CoFe3Ta2(10-10) surface [P63/mmc, hexagonal], t_film = 12.2 Å; HSE03; work function Φ: 4.22 eV
Ta2Ni3Al [P63/mmc], (10-10) surface, 12.6 Å film; LDA; work function Φ: 4.11 eV
Al3CuRu(110) surface [I4mm, tetragonal], t_film = 6.6 Å; PBEsol; work function Φ: 4.62 eV
HfZrGa2 [I-4m2], (001) surface, 10.1 Å film; r2SCAN+rVV10; work function Φ: 3.15 eV
Zn3Ni4Ge(100) surface [I4/mmm, tetragonal], t_film = 7.7 Å; HSE06; work function Φ: 4.49 eV
TiHf2Se4Te2, neutral tellurium vacancy (V_Te) (next to 1 Hf and 2 Ti) in a sheet, periodic cell with 27 atoms; PBEsol (remark: doubtful); work function Φ: 4.92 eV
Pd2Pt3Fe4(001) surface [C2/m, monoclinic], t_film = 7.7 Å; r2SCAN; work function Φ: 4.78 eV
GaPt2Sc2(100) surface [Immm, orthorhombic], t_film = 6.3 Å; r2SCAN+SOC; work function Φ: 4.13 eV
PtNb4(100) surface [Fmmm, orthorhombic], t_film = 3.4 Å; WC; work function Φ: 3.44 eV
SnCuSb2(110) surface [I-42d, tetragonal], t_film = 4.3 Å; HSE06; work function Φ: 4.66 eV
Ga3Co4Hf2(110) surface [C2/m, monoclinic], t_film = 11.1 Å; PBEsol; work function Φ: 3.52 eV
Ta3Mo4 [R-3m], (0001) surface, 19.5 Å film; r2SCAN; work function Φ: 3.90 eV
Al3Cu8(100) surface [C2/m, monoclinic], t_film = 8.0 Å; HSE06; work function Φ: 4.30 eV
WNbS2Se2 [C2/m, monoclinic], two-dimensional (2D) nanosheet, 2-layer slab; r2SCAN+D3(BJ); work function Φ: 5.73 eV
AlPd4Sc5(101) surface [P4/mmm, tetragonal], t_film = 9.7 Å; HSE06; work function Φ: 3.69 eV
CuFe2Hf3(110) surface [P4/mmm, tetragonal], t_film = 10.9 Å; MVS; work function Φ: 4.25 eV
GaInAgLa(110) surface [F-43m, cubic], t_film = 10.0 Å; HSE06 (remark: doubtful); work function Φ: 3.61 eV
AlGaBAs3(100) surface [Imm2, orthorhombic], t_film = 9.4 Å; vdW-DF3-opt2 (remark: doubtful); work function Φ: 4.90 eV
Sn2CuBa(001) surface [Cmcm, orthorhombic], t_film = 9.2 Å; vdW-DF-C09; work function Φ: 3.49 eV
GaAg2Y8, (100)-oriented slab, around 8 Å in thickness, indices relative to the ordered structure's axes, outermost Ag exchanged for Cd; PBEsol; work function Φ: 3.48 eV
Ga4Co5Cr(101) surface [P4/mmm, tetragonal], t_film = 8.3 Å; optB86b-vdW; work function Φ: 4.39 eV
Al3PtRhRu(010) surface [Amm2, orthorhombic], t_film = 4.2 Å; mBEEF; work function Φ: 4.99 eV
In2ZnPdPt2Hf3, (010)-oriented slab, approximately 13 Å in thickness, {10-10}-oriented in the parent hexagonal frame, aluminum in place of the outermost indium; r2SCAN; work function Φ: 4.20 eV
rock-salt InSe(001) surface, t_film = 11.6 Å; PBEsol (remark: doubtful); work function Φ: 4.27 eV; vs expt.: InSe (R3m): work function = 4.5 eV ((001) face, XPS secondary-electron cutoff)
InPd2(010) surface [Pnma, orthorhombic], t_film = 10.4 Å; PBEsol; work function Φ: 4.62 eV
TaZrC2, (010)-oriented slab, with a thickness of about 9 Å; HSE06 (remark: doubtful: this k-mesh is coarse for a metal); work function Φ: 3.46 eV
AuBa3(110) surface [Cmcm, orthorhombic], t_film = 4.2 Å; r2SCAN+rVV10; work function Φ: 2.38 eV
Pd2ZrMg, (110)-oriented slab, thickness ≈ 9 Å, Sn substituted for the outermost Mg; optB86b-vdW; work function Φ: 4.30 eV
RuZn3 [I4/mmm], (100) surface, 9.3 Å film; PBEsol; work function Φ: 4.57 eV
Pt3Ga [I4/mcm], (101) surface, 11.2 Å film; LDA; work function Φ: 5.48 eV
Ga3AuSc2(11-20) surface [P3m1, trigonal], t_film = 8.6 Å; AM05; work function Φ: 3.99 eV
Au2ScMgSi2(11-20) surface [P-6m2, hexagonal], t_film = 8.4 Å; r2SCAN; work function Φ: 4.33 eV